Calculated properties

At the PBE level, Cu2Al2Se3Te (No. 5) (uniaxial strain ∥ [100]: +0.8%) shows a longest Al–neighbour distance in the first coordination sphere of 2.626 Å and a mean transverse normal strain of -0.267 %. At the PBEsol level, Cs2SnBr6 (Fm-3m) (on the lattice of Cs2SnI6) shows a m_e* of 0.57 m0. According to PBE0@PBE, AlGaB2As4 (No. 111) has a calculated direct band gap of 1.970 eV. According to MACE-MPA-0 (machine-learned potential), alpha-ZrSi (Pnma) has an atomic volume of 17.6 A^3/atom. Experimentally, it has a volume of 17.41 Å³/atom (diffraction). According to LDA, SiGe (P3m1) (+1% uniaxial strain along [1-100]) has an atomic volume of 21.0 A^3/atom. At the TPSS level, Zr2TiGeO8 (Cm) (+3% biaxial strain in the (100) plane, other dimensions held) shows a m_e* of 1.38 m0. At the r²SCAN level, Fe2Ni (Fd-3m) shows a DOS within ~0.2 eV of E_F of 0.668 states/eV per atom, a spin polarization near E_F of -27.20 % and a largest atomic spin magnetic moment of 2.668 μ_B. At the PBE level, Sn4SSe5Te2 (No. 156) shows a DOS within ~0.4 eV of E_F of 0.276 states/eV per atom. According to PBEsol, RbScNb2O6 (No. 121) has a calculated band gap of 0.00 eV. At the r²SCAN level, Pd shows a DOS within ~0.2 eV of E_F of 2.073 states/eV per atom, a Fermi velocity averaged over the Fermi surface of 2.919 10⁵ m/s, a polycrystalline shear modulus in the Voigt-Reuss-Hill approximation of 42.71 GPa, an aggregate Young's modulus Y (VRH) of 119.1 GPa, an elastic constant C11 of 218.8 GPa and an elastic constant C12 of 172.3 GPa. Measurements on it find a shear modulus of 43.6 GPa (fcc, 298 K, annealed), a Young's modulus of 121 GPa (fcc, 293 K, dynamic), a C11 of 222.13 GPa (single crystal, 293 K, ultrasonic) and a C12 of 176 GPa (fcc, 298 K). At the PBE level, Ge3NbSe8 (No. 221) (at a pressure of 4.5 GPa) shows a DOS within ~0.4 eV of E_F of 0.623 states/eV per atom. At the PBEsol level, Hf3ZrN2 (Amm2) (+1.2% uniaxial strain along [001]) shows an atomic volume of 15.3 A^3/atom. At the rVV10 level, 2H-WTe2 (No. 194) (uniaxial strain ∥ [1-100]: +0.75%) shows an atomic volume of 26.7 A^3/atom. At the MACE-MPA-0 (machine-learned potential) level, WTaS3Se (P3m1) (remark: doubtful: it includes the strain energy of another functional's geometry) shows a formation energy of -0.83 eV/atom. At the PBEsol level, Ti7NbN8 (No. 12) (+2% uniaxial deformation along [100], cell otherwise fixed) shows a DOS within ~0.4 eV of E_F of 0.427 states/eV per atom, a strain energy E_s of 5.944 meV per atom and a uniaxial stress (+ tensile, − compressive) of 9.917 GPa. According to PBE, WVO4 (Cmmm) (+0.5% biaxial strain in the (010) plane) has a lattice constant a of 6.678 Å, a length of lattice vector b of 6.840 Å, a unit-cell edge length c of 2.876 Å, a ρ of 7.553 g/cm^3, an average nearest-neighbour interatomic distance of 1.971 Å and a shortest O–neighbor distance in the first coordination shell of 1.948 Å.